{"formula": "Al₄Te₂SeS", "sg": "P3m1", "case": "at 1 GPa", "xc": "PBE+D3(BJ)", "lowest Γ-point phonon frequency excluding acoustic modes (imaginary reported as negative) [1/cm]": 28.55}
{"formula": "CdSr₃F₈", "sg": "C2/m", "xc": "PBEsol", "mean atomic volume [Å³/atom]": 15.2}
{"formula": "ScAgCrO4", "sg": "Imma", "xc": "PBE+U", "formation energy [eV/atom]": -2.31}
{"formula": "MgZnO₂", "sg": "P-4m2", "xc": "PBEsol", "mean atomic volume [Å³/atom]": 11.8}
{"formula": "PbHgSTe", "sg": "R3m", "xc": "PET-OMAD-S (machine-learned potential)", "mean atomic volume [Å³/atom]": 33.4}
{"formula": "gold (Au)", "sg": "Fm-3m", "xc": "PBEsol", "mean atomic volume [Å³/atom]": 17.0, "experiment": "volume = 16.88 Å³/atom (293 K, diffraction)"}
{"formula": "TaW₃Se₈", "sg": "Imm2", "xc": "LDA", "remark": "doubtful", "density of electronic states g(E) within roughly 0.4 eV on either side of the Fermi level [states/eV per atom]": 0.255}
{"formula": "Cu₂AgSn", "sg": "Fm-3m", "case": "under biaxial strain of +2.25% in the (001) plane", "xc": "PBEsol", "density of electronic states g(E) within roughly 0.2 eV on either side of the Fermi level [states/eV per atom]": 0.223, "mean Fermi speed [10⁵ m/s]": 11.86, "E_strained − E_unstrained [meV/atom]": 0.917, "avg. in-plane stress (+ = tension) [GPa]": 0.228}
{"formula": "HfZrO4", "sg": "Pc", "case": "-0.75% biaxial strain in the (100) plane", "xc": "PET-OMAD-S (machine-learned potential)", "mean atomic volume [Å³/atom]": 11.4}
{"formula": "SnW₃S₇Se", "sg": "P3m1", "xc": "revTPSS", "computed bandgap [eV]": 0.16}
{"formula": "Cs₄Au₆S₅", "sg": "P31m", "case": "under biaxial strain of +1.5% in the (0001) plane", "xc": "PBEsol", "average electron effective mass [m0]": 0.72}
{"formula": "TiHfCN", "sg": "P4/mmm", "case": "+1.6% uniaxial strain along [001], other dimensions held", "xc": "r2SCAN", "remark": "without LO-TO splitting", "highest-frequency Γ mode without LO–TO splitting [1/cm]": 600}
{"formula": "InSbSeTe₂", "case": "ultrathin sheet, biaxially strained in plane by +1%", "xc": "LAK", "remark": "doubtful", "CBM depth below vacuum [eV]": 4.72}
{"formula": "CrGeTe₂", "sg": "Pnnm", "xc": "BLYP", "computed bandgap [eV]": 0.00}
{"formula": "Cs₄HFCl₂", "sg": "Cmmm", "xc": "WC", "computed bandgap [eV]": 3.76}
{"formula": "rubidium fluoride (RbF)", "sg": "F-43m", "xc": "PBEsol", "Hill-averaged shear modulus G_H [GPa]": 3.01, "E_Hill [GPa]": 8.59, "energy relative to the rock-salt phase [meV/atom]": 88.28, "Poisson's ratio (Voigt–Reuss–Hill average)": 0.427, "experiment": "RbF (Fm-3m): shear modulus = 12.7 GPa; RbF (NaCl structure, Fm-3m): Young's modulus = 33.35 GPa (polycrystal, 298 K, Voigt-Reuss-Hill average of single-crystal constants, from single-crystal elastic constants); RbF (rock salt, Fm-3m): Poisson's ratio = 0.303 (single crystal, 300 K, Hill average from single-crystal constants, ultrasonic pulse)"}
{"formula": "dicopper tin trisulfide (Cu₂SnS₃)", "sg": "Cc", "case": "-2.4% [010] uniaxial strain", "xc": "r2SCAN", "remark": "doubtful: the gap is so narrow that the bands may be crossed or inverted", "computed lowest direct band-gap energy E_dir [eV]": 0.041}
{"formula": "Sb₄AlP₂As₃", "sg": "I-4m2", "xc": "PBEsol", "density of electronic states g(E) within roughly 0.2 eV on either side of the Fermi level [states/eV per atom]": 0.393}
{"formula": "eta2-AlCu", "xc": "PBE+D4", "density of electronic states g(E) within roughly 0.2 eV on either side of the Fermi level [states/eV per atom]": 0.212}
{"formula": "O3-sodium cobalt oxide", "xc": "HSE06", "computed bandgap [eV]": 4.05}
{"formula": "Cu₂GaAlTe₄", "sg": "I-4", "case": "under biaxial strain of +0.5% in the (001) plane", "xc": "PET-OMat-S (machine-learned potential)", "mean atomic volume [Å³/atom]": 28.2}
{"formula": "HfGeN₂", "sg": "P4/mmm", "xc": "PBEsol", "ρ [g/cc]": 10.12, "avg. NN distance r_NN [angstrom]": 2.227, "length of lattice vector a [angstrom]": 3.155, "unit-cell parameter c [angstrom]": 13.81, "average of the 6 shortest interatomic distances from the Ge site [angstrom]": 2.273}
{"formula": "WTeO₆", "sg": "Pmma", "xc": "rev-vdW-DF2", "formation energy [eV/atom]": -1.41}
{"formula": "Ba₂ZrPbO₆", "sg": "Fm-3m", "case": "under biaxial strain of -1% in the (001) plane", "xc": "HSE06@PBE", "computed bandgap [eV]": 3.77}